DFT results

Compound & Symmetry & Case & Theory & Result & observed \\
\hline
Li$_{2}$NaAgS$_{2}$ & P-4m2 & $\mathrm{Cd_{Li}}$ (site 2 of 2), 1 of 8 replaced & PBE & lattice constant a 4.394 angstrom; lattice constant c 6.106 angstrom; average distance from the impurity site to the 4 nearest atoms 2.778 angstrom; atomic volume change ΔΩ/Ω$_{0}$ 3.674 % & - \\
LaYO3 & P-3m1 & - & PBEsol & lattice constant a 3.776 angstrom; lattice constant c 11.82 angstrom; crystal density 6.272 g/cc; mean NN distance 2.333 angstrom; minimum nearest-neighbour distance 2.241 angstrom & - \\
SiO2 & R32 & Al substituting for Si, 1 in 9 & PBE & lattice constant a 8.151 angstrom; lattice constant c 7.938 angstrom; average distance from the impurity site to the 4 nearest atoms 1.753 angstrom; atomic volume change ΔΩ/Ω$_{0}$ 2.500 % & - \\
Hf$_{2}$S & P6$_{3}$/mmc & - & PBE & lattice constant a 3.382 angstrom; lattice constant c 11.79 angstrom & a = 3.37, c = 11.79 Å (anti-2Ha-NbS2 type) \\
α-cadmium sulphate & - & In_Cd, substitution level 1/4 & PBE & lattice constant a 6.690 angstrom; cell length b 4.879 angstrom; lattice constant c 4.911 angstrom; average distance from the impurity site to the 6 nearest atoms 2.454 angstrom; atomic volume change ΔΩ/Ω$_{0}$ 2.480 % & - \\
Ag$_{2}$CuSn & P2$_{1}$/m & - & PBEsol & lattice constant a 4.871 angstrom; cell length b 4.563 angstrom; lattice constant c 5.995 angstrom; crystal density 9.920 g/cc; mean NN distance 2.736 angstrom; angle between the a and c axes of the conventional cell 90.15 ° & - \\
Ti$_{2}$ZrS$_{3}$Se$_{3}$ & P3m1 & $\mathrm{As_{Se}}$ (site 1 of 3), with 8.33% arsenic & rev-vdW-DF2 & lattice constant a 3.534 angstrom; lattice constant c 17.56 angstrom; average distance from the impurity site to the 3 nearest atoms 2.615 angstrom; atomic volume change ΔΩ/Ω$_{0}$ -1.014 % & - \\
HgTe & P3m1 & - & PBEsol & lattice constant a 4.608 angstrom; lattice constant c 7.572 angstrom & - \\
Cd$_{2}$HgS$_{2}$Se & P3m1 & $\mathrm{In_{Cd}}$ (next to 3 S and 1 Se), 1 of 8 replaced & r²SCAN & lattice constant a 4.250 angstrom; lattice constant c 10.43 angstrom; average distance from the impurity site to the 4 nearest atoms 2.575 angstrom; atomic volume change ΔΩ/Ω$_{0}$ 1.317 % & - \\
ZnFe$_{2}$O$_{4}$ & I4$_{1}$/amd & - & PBE & lattice constant a 5.963 angstrom; lattice constant c 8.628 angstrom & - \\
TeSe$_{5}$ & P1 & - & PBEsol & lattice constant a 4.076 angstrom; cell length b 6.631 angstrom; lattice constant c 6.650 angstrom & - \\
Zn$_{3}$TeO$_{6}$ & R3 & $\mathrm{Fe_{Zn}}$ (site 1 of 3), with 16.7% iron & r²SCAN & lattice constant a 5.212 angstrom; lattice constant c 13.84 angstrom; average distance from the impurity site to the 6 nearest atoms 2.070 angstrom; atomic volume change ΔΩ/Ω$_{0}$ 1.175 % & - \\
Ga$_{3}$AlO$_{6}$ & R3 & - & r²SCAN & lattice constant a 4.927 angstrom; lattice constant c 13.31 angstrom & - \\
Mo$_{3}$CrN$_{4}$ & P-3m1 & $\mathrm{In_{Cr}}$, 1 of 4 replaced & PBE & lattice constant a 2.863 angstrom; lattice constant c 11.27 angstrom; average distance from the impurity site to the 6 nearest atoms 2.254 angstrom & - \\
Ta2VN3 & P-6 & Nb substituting for Ta (6-fold site), under -2.25% of biaxial strain in the (0001) plane, 8.33% Nb & LDA & lattice constant a 4.943 angstrom; lattice constant c 2.831 angstrom; average distance from the impurity site to the 6 nearest atoms 2.103 angstrom; atomic volume change ΔΩ/Ω$_{0}$ -0.050 % & - \\
GeSi3O8 & P2/m & N substituting for O (site 3 of 4), 1 in 32 & PBE & lattice constant a 4.300 angstrom; cell length b 2.749 angstrom; lattice constant c 8.618 angstrom; average distance from the impurity site to the 3 nearest atoms 1.827 angstrom; atomic volume change ΔΩ/Ω$_{0}$ 0.429 % & - \\
BiSbTe$_{3}$ & Cm & $\mathrm{As_{Te}}$ (next to 1 Bi and 2 Sb), with 16.7% arsenic & PBE+D3(BJ) & lattice constant a 15.82 angstrom; cell length b 4.272 angstrom; lattice constant c 8.961 angstrom; average distance from the impurity site to the 3 nearest atoms 2.796 angstrom; atomic volume change ΔΩ/Ω$_{0}$ -4.627 % & - \\
SnSiGe$_{2}$ & P-4m2 & $\mathrm{B_{Si}}$, with 12.5% boron & r²SCAN & lattice constant a 4.065 angstrom; lattice constant c 5.843 angstrom; average distance from the impurity site to the 4 nearest atoms 2.163 angstrom; atomic volume change ΔΩ/Ω$_{0}$ -2.550 % & - \\
GaScAl$_{2}$O$_{6}$ & R3 & - & PBE & lattice constant a 5.032 angstrom; lattice constant c 13.50 angstrom & - \\
ZrTaB$_{4}$ & P6/mmm & $\mathrm{W_{Zr}}$, 1 of 4 replaced & PBEsol & lattice constant a 3.105 angstrom; lattice constant c 6.711 angstrom; average distance from the impurity site to the 12 nearest atoms 2.475 angstrom; atomic volume change ΔΩ/Ω$_{0}$ -1.912 % & - \\
TaNbRu$_{5}$Co & Immm & $\mathrm{Zr_{Nb}}$, 1 of 4 replaced & PBE & lattice constant a 5.477 angstrom; cell length b 5.476 angstrom; lattice constant c 7.720 angstrom; average distance from the impurity site to the 12 nearest atoms 2.780 angstrom; atomic volume change ΔΩ/Ω$_{0}$ 0.658 % & - \\
ThCr2Si2-type KNi$_{2}$Se$_{2}$ & - & - & PBE & lattice constant a 3.962 angstrom; lattice constant c 13.11 angstrom & a = 3.91, c = 13.414 Å (tetragonal ThCr2Si2-type, powder, diffraction) \\
TiMoC & P3m1 & - & PBE & lattice constant a 3.015 angstrom; lattice constant c 4.822 angstrom; crystal density 6.818 g/cc; mean NN distance 2.119 angstrom; minimum nearest-neighbour distance 2.116 angstrom & - \\
TaMoSe2Te2 & P1 & - & PBE+D3(BJ) & lattice constant a 3.455 angstrom; cell length b 5.993 angstrom; lattice constant c 13.49 angstrom & - \\